Simulation summary

crystal, symmetry, system, experimental value, theory, remark, result
Cd2Se3S, Pm, -, -, r2SCAN+rVV10, -, formation energy from the elements -0.4 eV per atom
hexagonal WB3As5, P6_3mc, -, -, r²SCAN, -, magnetic moment 0.0 Bohr magnetons per atom
LaTiTaO6, P312, -, -, r²SCAN, -, magnetic moment 0.0 Bohr magnetons per atom
orthorhombic calcium copper oxide Ca2CuO3, Immm, -, -, r2SCAN+U, -, bulk modulus K 125 GPa
triclinic HgSi2O5, P-1, -, -, G0W0@r2SCAN, -, offset of the lowest direct bandgap above the fundamental bandgap in one-shot GW before excitonic corrections 0.05 eV
tetragonal LaDyTi2O5S2, I4mm, "gap: HSE06, wavelength: 589, thickness: 500", -, "an independent-particle absorption spectrum (r2SCAN, shifted to HSE06's gap)", 4f levels left out, theoretical absorption onset offset E_onset − E_g 0.91 eV; index of refraction at 589 nm 2.52; birefringence at a wavelength of 589 nm 0.029
hexagonal Cu3Sn intermetallic, P6_3/mmc, -, "Cu3Sn (Cmcm): volume 14.28 Å³/atom (293 K, diffraction)", r²SCAN, -, mean atomic volume 14 Å³/atom
orthorhombic NO2F, Aea2, -, NO2F (solid): density 1.92 g/cm³, r2SCAN+rVV10, -, mass density 1.78 g/cm^3; formation energy ΔE_cp relative to the most competing phases 22 meV atom⁻¹; cohesive energy 3.33 eV per atom
monoclinic lithium iridium oxide LiIr3O8, C2/m, -, -, r²SCAN, -, magnetic moment 0.0 Bohr magnetons per atom
Hf2SnN MAX phase, -, spin-orbit: if heavy, -, "the bands' velocities (r2SCAN, with PBEsol's spin-orbit correction)", -, "unscreened plasma frequency (r2SCAN, spin-orbit corrected where applicable) 5.54 eV"
hexagonal BaB3C12N3H, P-6, spin-orbit: if heavy, -, r²SCAN, -, "r2SCAN resistivity of a square wire of width 8 nm at 300 K, including any spin-orbit correction 14.7 μΩ·cm"
Y4NiRh2Pd, R-3m, spin-orbit: if heavy, -, "phonons alone in r2SCAN, at 300 K", -, "r2SCAN electron-phonon resistivity at 300 K, SOC-corrected where applicable 8.88 μΩ·cm; electron λ_mfp (300 K, r2SCAN, any SOC correction applied) 13.2 nm"
trigonal strontium silicide SrSi2, P-3m1, spin-orbit: if heavy, -, r2SCAN with the coupling to phonons, -, "Sommerfeld coefficient γ (r2SCAN, SOC-corrected where applicable) 1.47 mJ/(mol K²)"
calcite-type GaBO3, -, temperature: 300, -, Boltzmann equation in the hybrid HSE06, -, "average lattice thermal conductivity at 300 K from the Boltzmann transport equation (HSE06) 15.65 W m⁻¹ K⁻¹; smallest principal value of the lattice thermal conductivity tensor at 300 K (HSE06) 15.5 W m⁻¹ K⁻¹; ratio of largest to smallest principal lattice thermal conductivity at 300 K from the phonon Boltzmann equation at the HSE06 level 1.02; phonon ⟨Γ/ω⟩ at 300 K (HSE06, BTE) 1.16 %; HSE06 BTE fraction of phonon thermal conductivity arising from intermode tunneling at 300 K 2.57 %"
α-CdP2, -, -, -, r²SCAN, -, formation energy from the elements -0.2 eV per atom
cubic AlB3N4, P-43m, -, -, HSE06, -, magnetic moment 0.0 Bohr magnetons per atom